[PBE0@PBE] HfGeSi2O8 in I-4m2, (001)-plane biaxial strain: +1.6%: calculated Eg = 3.49 eV
[HSE06@PBE] 2H-WSe2, (0001)-plane biaxial strain: +3.6%: calculated Eg = 1.20 eV; vs experiment: unstrained WSe2 (2H, P63/mmc): band gap = 1.2 eV
[B3PW91] Cu2S in Pn-3m, -3% biaxial strain in the (001) plane: calculated Eg = 2.49 eV; vs experiment: unstrained Cu2S (γ): band gap = 1.21 eV (300 K, bulk sample, transmission and reflection)
[HSE06] SnMg4GeSi2O12 in P1, (100)-plane biaxial strain: +2%: calculated Eg = 4.53 eV
[PBEsol] lead tin titanium oxide (Pb3SnTi2O9) in P4/mmm: calculated Eg = 1.59 eV
[GW (G0W0@PBE)] galena (PbS), at 3 gigapascals: calculated Eg = 0.54 eV; vs experiment: PbS (Fm-3m) at ambient pressure: band gap = 0.41 eV (direct)
[PBE0@PBE] Mo3WSeTe7 in P3m1, (0001)-plane biaxial strain: -1.5%: calculated Eg = 1.68 eV
[HSE06@PBE] Zn2AsBr in P2, (001)-plane biaxial strain: +1.6%: calculated Eg = 1.16 eV